[r2SCAN+rVV10] NpTe3 [Cmcm]: atomic volume = 31 Å³/atom
[r²SCAN] LaNbO4 [P21/c]: self-trapped hole (STH) level above Ev = 1.87 eV, EST(h⁺) = 0.592 eV
[r2SCAN+rVV10] Sc2BiSe [R-3m]: net magnetization = 0.0 μB/atom
[HSEsol] ordered MgSe0.5S0.5 [R-3m]: net magnetization = 0.0 μB/atom
[RPBE] Pd7Au4Cd(120) slab [P-1]: electron work function = 4.9 eV
[r²SCAN] Ruddlesden-Popper Ba2ZrO4 [I4/mmm], interstitial H atom: binding energy (BE) of one additional H atom = -1.82 eV, effective volume of one added hydrogen atom = 6.8 Å^3, change in the cell's net magnetic moment due to a single hydrogen interstitial = 1 μ_B
[r²SCAN] Sc2MgGa2 [P4/mbm], (211) surface: electron work function = 3.9 eV
[r²SCAN] Mg2Au5 [C2/c]: atomic volume = 17 Å³/atom
[r²SCAN] ScWN3 [R3c], interstitial Cd atom (remark: with one Sc atom pushed out of its site): effective volume of one added cadmium atom = 21.1 Å^3
[r²SCAN] NaCl-type ScSb, spin polarisation off: density ρ = 5.44 g/cc, cohesive energy of the solid = 4.41 eV atom⁻¹, total DOS at the Fermi energy = 0.144 per eV per atom [measured: ScSb (Fm-3m): cohesive energy = 774 kJ/mol (heats of formation)]
[r²SCAN] CuHg2BSe4 [I-42m]: density ρ = 7.25 g/cc, energy above the convex hull of competing phases = 77 meV per atom, cohesive energy of the solid = 2.80 eV atom⁻¹
[r²SCAN] W15RhB16(010) slab [C2]: surface energy = 2.6 J/m2
[r²SCAN] Re5Co [Cmmm]: net magnetization = 0.0 μB/atom
[r2SCAN+rVV10] orthorhombic MgSiN2 [Pna21]: modulus of rigidity = 113 GPa, Young modulus = 283 GPa [measured: shear modulus = 113 GPa (powder), Young's modulus = 281 GPa (powder)]
[r²SCAN] chalcopyrite BeSiAs2 [I-42d], (100) surface: surface energy = 1.1 J/m2
[r²SCAN] Fe13Ag3 [P4/mmm]: net magnetization = 2.3 μB/atom
[r²SCAN] LuYO2(O2) [Cm]: ΔEf = -3.2 eV atom⁻¹
[r²SCAN] stannite Cu2CdSnSe4 [I-42m], face: (0 0 1): mean surface energy of the equilibrium morphology = 0.39 J/m2, proportion of the equilibrium particle surface occupied by the dominant facet type = 30 %, flatness of the minimum-surface-energy crystal shape = 1.61, elongation of the equilibrium crystal shape = 1, sphericity of the Wulff shape = 0.91, nanoparticle formation energy (size 5 nm) = -0.372 eV atom⁻¹
[r²SCAN] GaTi7N8 [Fm-3m]: density ρ = 5.65 g/cc, energy above the convex hull of competing phases = 128 meV per atom, cohesive energy of the solid = 6.27 eV atom⁻¹, total DOS at the Fermi energy = 0.45 per eV per atom
[LDA] AlB2-type TaB2 [P6/mmm]: atomic volume = 9 Å³/atom [measured: volume = 8.90 Å³/atom (diffraction)]
[r²SCAN] Y3Mg3N [Fd-3m]: atomic volume = 22 Å³/atom
[r2SCAN+U] Ba16Sc7TiMo8O48 [Fmm2]: modulus of rigidity = 93 GPa, Young modulus = 233 GPa
[r2SCAN+U] Mg8V5O16 [C2/m]: theoretical VBM–CBM gap = 0.6 eV
[HSE06+D3] LiCuIn2Te4 [I-4]: atomic volume = 30 Å³/atom